Calculated properties

According to GGA-PBEsol, the (110) ZnCa4Sr3 surface (P4/mmm) (13.7 Å thick) has a DOS near EF (about ±0.2 eV) of 1.238 states/eV per atom.

According to HSEsol, the (110) ordered Rb0.8K0.2I surface (I4/mmm) (14.5 Å thick) has an ionization energy of 6.30 eV.

According to r2SCAN+D4, the (100) AlGaBaTe4 surface (P4/nbm) (8.4 Å thick) has an ionization energy of 5.74 eV.

At the HISS level, a neutral Ru-on-Cu antisite in Ru2PtCuAl2 (Cmmm) (24-atom cell) shows a DOS near EF (about ±0.4 eV) of 0.333 states/eV per atom.

At the BLYP level, Ga substituting for Zn in La13Zn2 (P-1) (1 in 4) (remark: doubtful: it includes the strain energy of another functional's geometry) shows a substitution energy of -0.23 eV.

According to HSE06+D3(BJ), an ultrathin sheet of AsSeCl (P63mc) (1-layer) (remark: doubtful) has an ionization energy of 7.34 eV.

According to GGA-PBEsol, the (110) surface of CrN (I4/m) (15.9 Å film) has a calculated E_gap of 0.00 eV.

According to PET-OMat-S (machine-learned potential), the neutral point defect Vac_{S} (site 3 of 7) in Zn5Mg2S7 (R3m) (42-atom cell, chemical potentials of the pure elements) has a formation energy E_f of 3.74 eV.

At the AM05 level, the point defect Sn_{Ge} in GeCu2O4 (C2/c) (1/4 substitution) (remark: doubtful: it includes the strain energy of another functional's geometry) shows a substitution energy of 0.59 eV.

According to HSE06+D3(BJ), the neutral point defect Vac_{Se} in ordered WS1.5Se0.5 (Imm2) (24-atom supercell) has a calculated largest spacing between adjacent energy levels near the Fermi level of 1.011 eV and a calculated gap between the highest occupied and lowest unoccupied levels of 1.011 eV.

At the HSE level, the point defect Li_{Mg} (site 1 of 2) in ZrHfMg2N4 (P2/m) (1/8 substitution) shows a substitution energy of 2.64 eV.

At the r²SCAN level, the point defect Mn_{Nb} (site 2 of 4) in Nb6TaTi (Amm2) (1/24 substitution) shows an a-axis lattice constant of 4.605 Å, a b-axis length of 6.591 Å, a unit cell dimension c of 9.311 Å, an avg. dopant–NN distance (8 neighbors) of 2.733 Å and a relative change in volume per atom of -1.343 %.

According to GGA-PBEsol, YGa3Al2 (P-3m1) has a DOS near EF (about ±0.2 eV) of 0.206 states/eV per atom.

According to HSE06+D3, Zr2Br3ClI4 (P1) has a ΔH_mix relative to ZrBr2I2 (C2/c) and ZrCl2I2 (C2/c) of -0.030 meV per atom.

At the GGA-PBEsol level, the neutral point defect Vac_{Y} in Mn3Y3S8 (R-3m) (28-atom cell, chemical potentials of the pure elements) (remark: not the ground state) shows a formation energy E_f of 7.26 eV.

At the r2SCAN+SOC level, the (100) surface of TaW4Mo4 (I4/mmm) (4.7 Å film) shows an electron work function of 3.93 eV.

According to HSE, the (110) Cu2GeS3 surface (Cmc21) (11.1 Å thick) has a calculated E_gap of 2.01 eV. In the lab, bulk Cu2GeS3 (Cc) shows a band gap of 1.65 eV (powder, 295 K, quantum-efficiency edge).

At the HSE level, the (010) AgAu4Pt surface (Cmc21) (7.4 Å thick) shows a calculated E_gap of 0.00 eV.

According to r²SCAN, Cu substituting for Fe in Fe2Co3Pt3 (Pmmm) (1 in 8) has a spin polarization near the Fermi level of -59.39 % and a maximum local spin moment of 3.300 Bohr magnetons.

At the r2SCAN+rVV10 level, the (110) LiCsSeO4 surface (F-43m) (14.4 Å thick) shows a specific surface energy of 0.40 J/m².

According to PBEsol+DMFT, Nb substituting for Sc in MgSc2Si2 (P4/mbm) (1 in 12) has a largest persistent d-electron local moment in the paramagnet of 0.139 Bohr magnetons and a max. d-shell μ_inst of 1.787 Bohr magnetons.

At the r²SCAN level, the (110) surface of Mn2GaGe (I4mm) (5.7 Å film) shows an electron work function of 4.20 eV.

At the HSE level, the point defect Ga_{Al} in calcium titanate-type Al2MgO4 (1/20 substitution) shows a calculated largest spacing between adjacent energy levels near the Fermi level of 6.932 eV and a calculated gap between the highest occupied and lowest unoccupied levels of 6.932 eV.

At the HSE level, the (100) ordered Ga0.8Al0.2Sb surface (I-4) (19.4 Å thick) shows a calculated direct band gap of 1.276 eV. When Ga0.8Al0.2Sb (alloy, F-43m) is measured, the band gap is 0.94 eV (300 K, cast ingot, p-type 8.6e17 to 2.8e18 cm-3, optical).